| Crystal | Space group | Case | Functional | Remark | Result | experiment |
|---|---|---|---|---|---|---|
| SbFeO3 | R3m | - | revTPSS | - | electron effective mass 2.50 m_e | - |
| Ge7C | P3m1, trigonal | - | DFT (LDA) | doubtful | density of states within about 0.2 eV of the Fermi level 0.076 states/eV per atom | - |
| KNaVF5 | Cmcm, orthorhombic | - | DFT (r2SCAN) | - | largest spin moment on one atom 1.850 μB | - |
| Ge2Sb2Se2Te3 | Cm, monoclinic | +1.5% strain applied along the [100] axis | DFT (r2SCAN) | - | longest distance from Sb to its first shell of neighbours 3.344 Å; mean transverse strain -0.123 % | - |
| ordered Cd0.25Hg0.25Zn0.5S | Cm, monoclinic | -3.6% (010) biaxial strain | DFT-PBEsol | - | hole mass (harmonic mean over directions) 0.306 m_e | - |
| Ba2SnTiO6 | P4/mmm | -0.5% biaxial strain in the (110) plane | rigid-ion Morse (force field) | - | energy relative to the unstrained cell 0.693 meV/atom; mean in-plane stress, positive in tension -1.666 GPa | - |
| Sr2TiSnO6 | P4/mmm | at 7.5 GPa | DFT-PBEsol | - | volume 12.1 Å³/atom | - |
| wurtzite BSb | - | - | DFT-PBEsol | - | volume 17.9 Å³/atom | - |
| BiSbSe2Te | - | sheet, +3% biaxial strain in its plane | DFT-PBE | without LO-TO splitting | highest zone-center phonon 165 cm-1 | - |
| TaSbSe5 | Pm, monoclinic | 2 GPa | DFT (LDA) | - | volume 25.9 Å³/atom | - |
| zincblende AgCl | - | - | DFT-PBE | - | formation energy -0.47 eV/atom | AgCl (Fm-3m): formation enthalpy = -127 kJ/mol (298.15 K) |
| PbZnSe2 | R-3m, rhombohedral | -2.4% (0001) biaxial strain | DFT-PBEsol | - | lattice constant a 3.891 Å; lattice constant c 20.48 Å; density 7.987 g/cm³; mean distance to the nearest neighbour 2.740 Å; shortest distance from Se to its first shell of neighbours 2.648 Å; longest distance from Se to its first shell of neighbours 3.015 Å | - |
| La3TiAl2O9 | P4/mmm, tetragonal | +2% strain applied along the [110] axis | PET-OMat-S (machine-learned potential) | - | volume 11.6 Å³/atom | - |
| Ta2PdS6 | - | nanosheet, in-plane strain: +1%, biaxial | DFT-PBE | - | density of states within about 0.2 eV of the Fermi level 0.102 states/eV per atom; energy relative to the unstrained cell 2.282 meV/atom; mean in-plane stress, positive in tension 1.157 N/m | - |
| NbWS3Te | P3m1, trigonal | - | PBE+D3(BJ) | - | formation energy -0.82 eV/atom | - |
| SnO | - | nanosheet | HSEsol | - | theoretical smallest direct gap 3.605 eV | - |
| HfTi3Si8 | C222 | - | DFT-PBE | - | volume 14.7 Å³/atom | - |
| greenockite (CdS) | - | - | DFT-PBEsol | - | lowest optical phonon at the zone centre (negative if imaginary) 41.82 cm⁻¹ | - |
| ordered Ta0.5Nb0.5Co3 | P-6m2, hexagonal | +0.75% strain applied along the [11-20] axis | PET-OMat-S (machine-learned potential) | - | energy relative to the unstrained cell 0.526 meV/atom; uniaxial stress, positive in tension 1.911 GPa | - |
| ordered Mg0.5Zn0.5O | P3m1, trigonal | - | B3LYP | - | theoretical smallest direct gap 3.751 eV | Mg0.5Zn0.5O (alloy, P63mc): band gap = 4.5 eV (film) |
| Pt6TiSi2 | P-6 | - | DFT-PBEsol | - | volume 14.7 Å³/atom | - |
| In2BSb3 | P-3m1, trigonal | - | PET-OMat-S (machine-learned potential) | - | shear modulus (Hill average) 11.20 GPa; Young's modulus (Hill average) 30.74 GPa; elastic constant C11 75.18 GPa; elastic constant C12 39.46 GPa; elastic constant C13 26.76 GPa; elastic constant C33 44.24 GPa | - |
| K2TaNbO6 | P4/mmm | - | DFT-PBEsol | - | lowest optical phonon at the zone centre (negative if imaginary) -168.9 cm⁻¹; mean electronic relative permittivity 5.994; long-wavelength refractive index (mean over directions) 2.448 | KTa0.5Nb0.5O3 (alloy): refractive index = 2.275 (film, at 488 nm) |
| ordered HfGe0.5Si0.5O4 | Cmm2, orthorhombic | - | mBJ | - | hole mass (harmonic mean over directions) 2.422 m_e | - |